DFT results

[PBEsol+D3(BJ)] GaAl₄P₂N₃ in C2 (remark: doubtful: it includes the strain energy of another functional's geometry): E_mix (ref. GaAl₄P₅ and GaAl₄N₅, both I4̄) = 149.6 meV atom⁻¹
[DFT-LDA] NbSb₄ in C2/c: density of states within about 0.2 eV of the Fermi energy = 0.502 states/eV per atom
[r2SCAN meta-GGA] In4SbAs5 in Imm2: ρ = 5.330 g/cc, mean nearest-neighbour (NN) spacing = 2.664 Å, cell parameter a = 4.310 Å, lattice constant b = 22.68 Å, unit cell dimension c = 6.093 Å, mean distance d_avg of the 4 nearest atoms from the Sb site = 2.825 Å
[r2SCAN meta-GGA] Bi₂S₃ (bismuth(III) sulfide) in R3̄c (remark: without LO-TO splitting): ω_max(Γ) = 288 1/cm
[MACE-MPA-0 (machine-learned potential)] Ge3Si in R3m: volume = 22.5 Å^3/atom
[GGA-PBEsol] ZrRu₃B in Pm3̄m: volume = 13.6 Å^3/atom
[GGA-PBEsol] Ti₄InSiC₂ in P6̄m2: single-crystal elastic constant C33 = 296.4 GPa, single-crystal elastic constant C44 = 117.6 GPa, Poisson's ratio (Hill) = 0.204, polycrystalline longitudinal sound velocity = 7.522 km s⁻¹, v_t (polycrystal) = 4.589 km s⁻¹, Debye temperature from elastic constants = 631.8 K
[DFT-LDA] vacancy-ordered double perovskite Cs2ZrBr6 in Fm-3m: mean high-frequency relative permittivity = 3.517, long-wavelength refractive index n_∞ averaged over polarisation directions = 1.875, n_e − n_o = 0.000
[GGA-PBEsol] ScRhGaAl4 in P4/mmm: density of states within about 0.2 eV of the Fermi energy = 0.282 states/eV per atom, Hill-averaged shear modulus G_H = 67.29 GPa, E_VRH = 166.9 GPa, single-crystal elastic constant C11 = 217.6 GPa, single-crystal elastic constant C12 = 37.74 GPa, single-crystal elastic constant C13 = 63.02 GPa
[revPBE0] Ba₂SrV₂O₈ in R3̄m (remark: doubtful: the cell and its end members may not have kept one structure): E_mix (ref. Ba₃V₂O₈ and Sr₃V₂O₈, both R3̄m) = 12.19 meV atom⁻¹
[r2SCAN meta-GGA] PtAu3Al8 in Pm-3m: ρ = 7.739 g/cc, mean nearest-neighbour (NN) spacing = 2.560 Å, cell parameter a = 5.990 Å, mean bond length at the Au site for 8-fold coordination = 2.612 Å, mean bond length at the Pt site for 8-fold coordination = 2.542 Å
[PET-OMat-S (machine-learned potential)] PtAg₄Sn in C2/m: Hill-averaged shear modulus G_H = 23.85 GPa, E_VRH = 66.14 GPa, Poisson's ratio (Hill) = 0.386, polycrystalline longitudinal sound velocity = 3.371 km s⁻¹, v_t (polycrystal) = 1.451 km s⁻¹, Debye temperature from elastic constants = 185.5 K
[r2SCAN+SOC] SrMgTiPt₂ in I4̄m2: density of states within about 0.2 eV of the Fermi energy = 0.743 states/eV per atom
[GGA-PBEsol] Cd₂SnO₄ (cadmium stannate) in Pbam, +2.4% biaxial strain in the (100) plane, other dimensions held: softest optical mode frequency at q = 0 (negative if unstable) = 63.12 1/cm
[r2SCAN+rVV10] fluorite-type nickel disilicide, +2% uniaxial strain along [110]: volume = 13.0 Å^3/atom; vs lab value: unstrained NiSi2 (Fm-3m): volume 13.17 Å³/atom (diffraction)
[revTPSS] Ca2PdPt in Fm-3m (remark: doubtful): average v_F = 5.495 10⁵ m/s
[GGA-PBEsol] RbLi2InBr5Cl in P1: v_t (polycrystal) = 1.422 km s⁻¹, Debye temperature from elastic constants = 149.9 K
[HSE06 hybrid DFT] Al₂Ga₃P₃Se₃ in Pm: highest Γ-point phonon frequency of the simulation cell = 449.8 1/cm, E_mix (ref. Ga₅P₃Se₃ and Al₅P₃Se₃, both Pmm2) = -3.502 meV atom⁻¹
[r2SCAN meta-GGA] Cs3KAu2AsP in Pm, +2% biaxial strain in the (001) plane: maximum first-shell bond length around gold = 2.511 Å, ε_zz (z normal to the (001) plane) = -2.339 %
[GGA-PBEsol] CaTiSb2 in R3m (remark: without LO-TO splitting): ω_max(Γ) = 229 1/cm
[r2SCAN meta-GGA] AuSbO₄ in C2/c (remark: doubtful): m_e* = 2.77 m₀
[MACE-MPA-0 (machine-learned potential)] ZnSn in Pm3̄m: formation enthalpy = 0.13 eV/atom
[GGA-PBEsol] Cd₃Zn₄S₇ in R3m: m_e* = 0.14 m₀
[SCAN+rVV10] GaAlNP in R3m, at 6 GPa: calculated bandgap energy = 0.00 eV